DFT results

GGA-PBEsol predicts that tetragonal GaIn2P3 (space group I-4m2) (remark: without LO-TO splitting) has a highest optical phonon frequency at Γ of 341 cm^-1.
GGA-PBEsol gives rhombohedral TaSiC2 (space group R3m) (remark: without LO-TO splitting) a highest optical phonon frequency at Γ of 719 cm^-1.
r²SCAN predicts that cubic AgMo3 (space group Pm-3m) has an enthalpy of formation of 0.45 eV atom⁻¹.
r²SCAN gives rock-salt TiC (space group Fm-3m) (at 3 GPa) an electrical resistivity at 300 K of 11.2 uOhm cm. Experimentally, TiC (Fm-3m) at ambient pressure has a resistivity of 68 μΩ cm (295 K, handbook value).
r²SCAN predicts that rhombohedral HfSiC2 (space group R3m) (+1% uniaxial strain along [0001]) (remark: doubtful) has a conduction-band effective mass of 0.63 m_e.
PET-OMat-S (machine-learned potential) gives tetragonal CoNiSi2 (space group P4/mmm) a volume per atom of 10.9 Å3/atom.
HSE gives tetragonal InScN2 (space group P-4m2) (+1% biaxial strain in the (001) plane) a calculated band-gap energy of 2.40 eV.
GGA-PBEsol gives zinc-blende BSb (remark: doubtful: the k-points may have missed a band edge, or a crossing of bands) a conduction-band effective mass of 0.33 m_e.